Calculated properties

crystal & symmetry & case & method & remark & result & measured \\
\hline
Cu2ZnSnO4 & P-3m1 & -1% biaxial strain in the (0001) plane & GGA-PBEsol & - & density of states within about 0.2 eV of the Fermi level 0.566 states/eV per atom; energy relative to the unstrained cell 1.498 meV/atom; mean in-plane stress, positive in tension -1.432 GPa & - \\
Cu4SnN4 & P-43m & - & PET-OMat-S (machine-learned potential) & - & volume 12 Å³ per atom & - \\
KScTi₂O₆ & No. 225 & - & MACE-MPA-0 (machine-learned potential) & - & formation energy -2.8 eV per atom & - \\
W₅Co & No. 65 & - & DFT-LDA & - & calculated band gap 0.0 eV & - \\
CaHfO2I2 & P4mm & at 2 GPa & PBE+D3(BJ) & - & calculated band gap 1.2 eV & - \\
ordered Ge₀.₅Si₀.₅O₂ & No. 65 & pressurized to 1.5 GPa & PBE0@PBE & - & calculated smallest direct gap 5.887 eV & - \\
Mo2Se3Te & P3m1 & +2.4% biaxial strain in the (0001) plane & r²SCAN & doubtful: the gap is so narrow that the bands may be crossed or inverted & calculated band gap 0.1 eV & Mo2Se3Te (alloy, P63/mmc): optical gap 1.42 eV (1 layer, photoluminescence peak) \\
zinc-blende AlAs & F-43m & +4.5% shear strain between [110] and [001] & GGA-PBEsol & - & energy relative to the unstrained cell 7.446 meV/atom; shear stress 2.310 GPa & - \\
ordered W₀.₅Mo₀.₅N & No. 25 & -0.75% axial strain in the [010] direction & r²SCAN & - & lowest optical phonon at the zone centre (negative if imaginary) 110.7 cm⁻¹ & - \\
InGe₂SbS₅ & - & two-dimensional crystal, biaxial strain ε∥ = +3.6% & DFT-LDA & doubtful & ionization potential 6.0 eV & - \\
Pr₂NiGa₇ & No. 99 & - & GGA-PBE & - & volume 20 Å³ per atom & - \\
Fe₃Co₁₀Pt & No. 156 & biaxial ε∥ = +2%, (0001) plane & GGA-PBEsol & - & volume 11 Å³ per atom & - \\
ferroelectric LiNbO₃ & No. 161 & - & SevenNet-0 (machine-learned potential) & - & formation energy -2.5 eV per atom & formation enthalpy -1365.2 kJ/mol (hexagonal, 298 K) \\
Ti₃VO₈ & No. 115 & +1.6% axial strain in the [001] direction & GGA-PBE & - & lattice constant a 3.770 Å; lattice constant c 9.785 Å; density 3.851 g/cm³; mean distance to the nearest neighbour 1.935 Å; shortest distance from Ti to its first shell of neighbours 1.938 Å; longest distance from Ti to its first shell of neighbours 2.038 Å & - \\
InBN₂ & No. 187 & - & DFT-LDA & - & volume 14 Å³ per atom & - \\
Pb₂SnTiO₆ & No. 99 & - & GGA-PBEsol & - & lattice constant a 5.614 Å; lattice constant c 4.176 Å; density 8.540 g/cm³; mean distance to the nearest neighbour 2.047 Å; shortest distance from Ti to its first shell of neighbours 1.754 Å; longest distance from Ti to its first shell of neighbours 1.964 Å & - \\
Re2S3Se & P3m1 & - & rev-vdW-DF2 & - & volume 18 Å³ per atom & - \\
ordered Ga₀.₅Al₀.₅P & No. 115 & - & SevenNet-l3i5 (machine-learned potential) & - & volume 21 Å³ per atom & - \\
Ga₅AlN₆ & No. 156 & biaxial ε∥ = +2.4%, (0001) plane & GFN1-xTB (tight binding) & - & energy relative to the unstrained cell 9.358 meV/atom; mean in-plane stress, positive in tension 4.636 GPa & - \\
GaS & R3m & - & PBE+D3(BJ) & - & volume 22 Å³ per atom & GaS (P63/mmc): volume 21.57 Å³/atom (diffraction) \\
Zr2CN & R-3m & - & GGA-PBEsol & - & density of states within about 0.2 eV of the Fermi level 0.249 states/eV per atom; mean Fermi velocity 8.228 10⁵ m/s & - \\
Sc₂GeHfO₇ & No. 8 & - & MS2 & doubtful: it includes the strain energy of another functional's geometry & formation energy -3.0 eV per atom & - \\
Sc2GaAlO6 & P-6m2 & at 16 GPa & DFT-LDA & - & change in volume -6.246 % & - \\
B2 ScAl & - & - & rev-vdW-DF2 & - & bulk modulus 77 GPa & - \\
Sr₂RuSnO₆ & No. 12 & +3% shear deformation between [010] and [001] & DFT-LDA & - & density of states within about 0.2 eV of the Fermi level 0.488 states/eV per atom; spin polarisation near the Fermi level -95.68 %; largest spin moment on one atom 1.310 μB & - \\
rutile GeO₂ & - & - & HSE & - & calculated smallest direct gap 3.571 eV & band gap 4.68 eV (rutile, 10 K, optical absorption) \\
LiPt₂S₃ & No. 166 & - & GGA-PBEsol & doubtful & mean electronic relative permittivity 11.47; long-wavelength refractive index (mean over directions) 3.387 & - \\
PtNi3Al4 & P4/mmm & +5.4% shear strain between [001] and [110] & GGA-PBEsol & - & density of states within about 0.2 eV of the Fermi level 0.406 states/eV per atom; energy relative to the unstrained cell 12.30 meV/atom; shear stress 6.117 GPa & - \\
CuO & No. 131 & +2% axial strain in the [110] direction & PET-MAD-S 1.6 (machine-learned potential) & - & volume 11 Å³ per atom & unstrained CuO (C2/c): volume 9.85 Å³/atom (diffraction) \\
TiSe₂O₆ & No. 14 & under biaxial strain of +3% in the (100) plane, other dimensions fixed & SevenNet-0 (machine-learned potential) & - & lowest optical phonon at the zone centre (negative if imaginary) 41.02 cm⁻¹ & - \\
In₂NSb & No. 156 & - & GGA-PBE & doubtful & mean Fermi velocity 4.525 10⁵ m/s & - \\
Cd2MgWO6 & I4/m & - & r²SCAN & - & hole mass (harmonic mean over directions) 2.615 m_e & - \\